[LDA] GaInS3 (No. 155) (remark: without LO-TO splitting): highest phonon wavenumber at q = 0 (without LO–TO splitting) = 360 cm⁻¹
[PET-OMat-S (machine-learned potential)] molybdenum diselenide, isolated sheet (remark: without LO-TO splitting): highest phonon wavenumber at q = 0 (without LO–TO splitting) = 346 cm⁻¹
[PBEsol] ScMgSe2I (No. 119), at a pressure of 1.5 GPa (remark: without LO-TO splitting): highest phonon wavenumber at q = 0 (without LO–TO splitting) = 309 cm⁻¹
[PBEsol] LaTh (No. 221), with the lattice vectors of ThDy (remark: without LO-TO splitting): highest phonon wavenumber at q = 0 (without LO–TO splitting) = 84 cm⁻¹
[GFN1-xTB (tight binding)] Cu2AgCl3 (No. 119) (remark: without LO-TO splitting): highest phonon wavenumber at q = 0 (without LO–TO splitting) = 243 cm⁻¹
[MACE-MPA-0 (machine-learned potential)] Ga3AlN2Sb2 (No. 8) (remark: without LO-TO splitting): highest phonon wavenumber at q = 0 (without LO–TO splitting) = 451 cm⁻¹
[PET-OMat-S (machine-learned potential)] NiNbSi (No. 216) (remark: without LO-TO splitting): highest phonon wavenumber at q = 0 (without LO–TO splitting) = 297 cm⁻¹
[PET-MAD-S 1.6 (machine-learned potential)] PbSi3 (No. 156) (remark: without LO-TO splitting): highest phonon wavenumber at q = 0 (without LO–TO splitting) = 456 cm⁻¹
[PET-OMat-S (machine-learned potential)] lanthanum yttrium oxide (No. 156), at a pressure of 7.5 GPa (remark: without LO-TO splitting): highest phonon wavenumber at q = 0 (without LO–TO splitting) = 501 cm⁻¹
[PET-OMat-S (machine-learned potential)] rock-salt InN (Fm-3m) (remark: without LO-TO splitting): highest phonon wavenumber at q = 0 (without LO–TO splitting) = 257 cm⁻¹; vs experimental value: InN (F-43m): highest zone-centre phonon 457 cm⁻¹ (film, Raman scattering)
[PBEsol] rocksalt magnesium selenide (No. 225) (remark: without LO-TO splitting): highest phonon wavenumber at q = 0 (without LO–TO splitting) = 191 cm⁻¹
[PBE] Ag2BaSe2 (No. 139), biaxially strained by +2% in the (001) plane, cell otherwise fixed (remark: without LO-TO splitting): highest phonon wavenumber at q = 0 (without LO–TO splitting) = 146 cm⁻¹
[PET-OMat-S (machine-learned potential)] ordered Zr0.5Ti0.5N (No. 123) (remark: without LO-TO splitting): highest phonon wavenumber at q = 0 (without LO–TO splitting) = 537 cm⁻¹
[MACE-MPA-0 (machine-learned potential)] AlCoAg (No. 107), ε_biax = +3% in the (001) plane (remark: without LO-TO splitting): highest phonon wavenumber at q = 0 (without LO–TO splitting) = 262 cm⁻¹
[MACE-MPA-0 (machine-learned potential)] SnPbLa2O6 (No. 123) (remark: without LO-TO splitting): highest phonon wavenumber at q = 0 (without LO–TO splitting) = 624 cm⁻¹
[PBEsol] ordered Mg0.5Zn0.5Se (No. 160), +3% uniaxial strain parallel to [0001] (remark: without LO-TO splitting): highest phonon wavenumber at q = 0 (without LO–TO splitting) = 284 cm⁻¹